Computed values

Within HSE03, ThOSe (thorium oxyselenide) (P4/nmm) is found to have a theoretical band gap of 1.4 eV. In the lab, it shows a band gap of 1.65 eV (single crystal, single-crystal optical absorption).

Within HSE, cubic rubidium hexabromostannate is found to have a theoretical gap between filled and empty levels of 2.328 eV.

Within DFT-LDA, the (10-10) surface of wurtzite CdS (P63mc) (14.3 Å film) is found to have an electron affinity of 5.0 eV. As measured, CdS (P63mc) has an electron affinity of 4.8 eV (single crystal, photoemission).

Within GGA-PBEsol, a (111) slab of antifluorite dirhodium phosphide (film thickness 9.5 Å) is found to have a theoretical band gap of 0.0 eV. In the lab, bulk Rh2P (C1, Fm-3m) shows a band gap of 0 eV (a metal, no gap).

Within MACE-MPA-0 (machine-learned potential), a (11-20) slab of AlAsGaN (P3m1) (film thickness 7.0 Å) is found to have a surface energy of 0.4 J/m2.

A (110) slab of Sc-Pt-Zn compound Sc2PtZn (Fm-3m) (film thickness 6.9 Å) was studied in PET-OMAD-S (machine-learned potential), where its surface energy equals 1.3 J/m2.

In2NP (P3m1) was studied in GGA-PBE, where its energy of formation equals 0.1 eV/atom.

Within GGA-PBE, a (0001) slab of α-quartz silicon dioxide (film thickness 7.3 Å) is found to have a mean distance to the nearest neighbour of 1.592 Å, a distance between the film's outermost nuclei of 6.671 Å and a shortest distance between two atoms of 1.526 Å.